Simulation summary

CsRbNa2SeS [Pm] by HSE06 → atomic volume 31 Å3/atom
Bi$_2$SbGaS$_6$ [R3m, #160] by r2SCAN+D3(BJ) → atomic volume 24 Å3/atom
tetragonal SrHfO3 [I4/mcm], +1.5% uniaxial strain along [110] by r²SCAN → atomic volume 14 Å3/atom
Ag$_2$BiTlSe$_4$ (silver bismuth thallium selenide) [C2/m, #12] by PET-OMat-S (machine-learned potential) → atomic volume 25 Å3/atom
In$_2$GaAs$_3$ (indium gallium arsenide) [C2/m, #12], at 2 gigapascals by PBEsol → atomic volume 21 Å3/atom
LaYAl$_2$O$_6$ (lanthanum yttrium aluminum oxide) [Imm2, #44], +1.6% axial strain in the [100] direction by r²SCAN → atomic volume 11 Å3/atom
intermetallic AuNi$_5$ [C2/m, #12], at 16 gigapascals by EAM (force field) → atomic volume 11 Å3/atom
Sc8Fe3RuPd4 [I4/mmm], -0.5% uniaxial strain along [001] by r²SCAN → atomic volume 16 Å3/atom
AlLiF6 [Fm-3m] by SevenNet-l3i5 (machine-learned potential) → atomic volume 14 Å3/atom
Pd$_2$Ge (palladium germanide) [P4/nmm, #129], +2.4% biaxial strain parallel to (001) by SG4 → atomic volume 16 Å3/atom
copper germanium telluride (Cu$_2$GeTe$_3$) [Cm, #8] by MACE-MPA-0 (machine-learned potential) → atomic volume 28 Å3/atom
Ag$_6$GeSO$_8$ [I4$_1$/amd, #141] by PBEsol → atomic volume 14 Å3/atom [expt.: volume 14.42 Å³/atom (diffraction)]
NiAs-type barium oxide, at 4 gigapascals by r²SCAN → atomic volume 20 Å3/atom
TlNO2 [P3121] by SG4 → atomic volume 16 Å3/atom
Zn$_4$HgSeTe$_4$ [P1, #1], +0.8% biaxial strain parallel to (001) by Stillinger-Weber (force field) → atomic volume 28 Å3/atom
C$_{18}$H$_{12}$F$_4$ [P$\bar{1}$, #2], -2% axial strain in the [010] direction by rVV10 → atomic volume 10 Å3/atom [expt.: unstrained C18H12F4 (P-1): volume 10.41 Å³/atom (183 K, diffraction)]